Simulation summary

[SevenNet-0 (machine-learned potential)] CuHgF5 (space group C2/m) (remark: without LO-TO splitting): highest Γ-point phonon frequency = 456 cm-1
[GGA-PBEsol] tetragonal ordered Zr0.5Ti0.5SnSe (space group P4mm) (remark: without LO-TO splitting): highest Γ-point phonon frequency = 266 cm-1
[PET-MAD-S 1.6 (machine-learned potential)] tetragonal Tl2TaSCl5 (space group I4mm) (remark: without LO-TO splitting): highest Γ-point phonon frequency = 456 cm-1
[GGA-PBEsol] tetragonal WCo4Al3 (space group I4/mmm) (remark: without LO-TO splitting): highest Γ-point phonon frequency = 387 cm-1
[HSE06 hybrid DFT] cubic LaCu5 (space group F-43m) (remark: without LO-TO splitting): highest Γ-point phonon frequency = 248 cm-1
[PET-OMat-S (machine-learned potential)] cubic Rh7Sn (space group Fm-3m) (remark: without LO-TO splitting): highest Γ-point phonon frequency = 242 cm-1
[PET-MAD-S 1.6 (machine-learned potential)] BaSrPt (space group P4/nmm) (remark: without LO-TO splitting): highest Γ-point phonon frequency = 153 cm-1
[GGA-PBEsol] orthorhombic BeZnSeTe (space group Pmm2), ε_biax = -3% in the (010) plane, all other strains zero (remark: without LO-TO splitting): highest Γ-point phonon frequency = 517 cm-1
[GGA-PBEsol] NpN (space group P63/mmc) (remark: without LO-TO splitting): highest Γ-point phonon frequency = 388 cm-1
[GGA-PBEsol] hexagonal SrPtO3 (space group P63/mmc) (remark: without LO-TO splitting): highest Γ-point phonon frequency = 619 cm-1
[rVV10] monoclinic C6HBr2N3O6 (space group C2) (remark: without LO-TO splitting): highest Γ-point phonon frequency = 3133 cm-1
[SevenNet-0 (machine-learned potential)] monoclinic Lu2OS2 (space group P21/c) (remark: without LO-TO splitting): highest Γ-point phonon frequency = 510 cm-1
[SevenNet-l3i5 (machine-learned potential)] tetragonal NaAlSiTe4 (space group I-4) (remark: without LO-TO splitting): highest Γ-point phonon frequency = 379 cm-1
[PET-OMat-S (machine-learned potential)] tetragonal ZrFeZn5 (space group P4/mmm) (remark: without LO-TO splitting): highest Γ-point phonon frequency = 266 cm-1
[SevenNet-0 (machine-learned potential)] tetragonal CoRu2Cu (space group P4/mmm) (remark: without LO-TO splitting): highest Γ-point phonon frequency = 235 cm-1
[SevenNet-l3i5 (machine-learned potential)] monoclinic GaHfZr2N4 (space group P2/m) (remark: without LO-TO splitting): highest Γ-point phonon frequency = 530 cm-1
[GGA-PBEsol] rhombohedral Zn2GeO4 (zinc germanate) (space group R-3) (remark: without LO-TO splitting): highest Γ-point phonon frequency = 770 cm-1; vs measured: highest zone-centre phonon 802 cm⁻¹ (micro-Raman)
[PET-OMat-S (machine-learned potential)] cubic VFe3 (space group Pm-3n) (remark: without LO-TO splitting): highest Γ-point phonon frequency = 348 cm-1
[SevenNet-l3i5 (machine-learned potential)] orthorhombic Co3AgCu4 (space group Pmm2) (remark: without LO-TO splitting): highest Γ-point phonon frequency = 274 cm-1
[GGA-PBEsol] triclinic BaSbH (space group P1) (remark: without LO-TO splitting): highest Γ-point phonon frequency = 3416 cm-1
[GGA-PBEsol] monoclinic Ag7Cu3 (space group C2/m) (remark: without LO-TO splitting): highest Γ-point phonon frequency = 224 cm-1
[GGA-PBEsol] monoclinic Nb3WCo2Si4 (space group C2) (remark: without LO-TO splitting): highest Γ-point phonon frequency = 505 cm-1
[SevenNet-0 (machine-learned potential)] orthorhombic Sc6S2OSe6 (space group Imm2) (remark: without LO-TO splitting): highest Γ-point phonon frequency = 718 cm-1
[PET-MAD-S 1.6 (machine-learned potential)] rhombohedral Ta4Ge3P (space group R-3m) (remark: without LO-TO splitting): highest Γ-point phonon frequency = 415 cm-1
[GGA-PBEsol] tetragonal Sr2NbO4 (space group I4/mmm) (remark: without LO-TO splitting): highest Γ-point phonon frequency = 629 cm-1
[HSE06 hybrid DFT] tetragonal MoRh6Ga (space group P4/mmm) (remark: without LO-TO splitting): highest Γ-point phonon frequency = 261 cm-1
[PET-MAD-S 1.6 (machine-learned potential)] rhombohedral ordered Mg0.8Zn0.2S (space group R-3m) (remark: without LO-TO splitting): highest Γ-point phonon frequency = 405 cm-1
[MACE-MPA-0 (machine-learned potential)] hexagonal TlRbLa2O4 (space group P-6m2) (remark: without LO-TO splitting): highest Γ-point phonon frequency = 430 cm-1
[GGA-PBEsol] SnS2 (tin disulfide), atomically thin sheet, isotropic in-plane strain of +2.4% (remark: without LO-TO splitting): highest Γ-point phonon frequency = 339 cm-1
[PET-MAD-S 1.6+D3(BJ) (machine-learned potential)] triclinic C14H12F12I2N2 (space group P-1) (remark: without LO-TO splitting): highest Γ-point phonon frequency = 3102 cm-1
[HSE06 hybrid DFT] ScInGe (space group Cmcm) (remark: without LO-TO splitting): highest Γ-point phonon frequency = 229 cm-1
[PET-OMat-S (machine-learned potential)] monoclinic CoRu2PdGe4 (space group Pm) (remark: without LO-TO splitting): highest Γ-point phonon frequency = 277 cm-1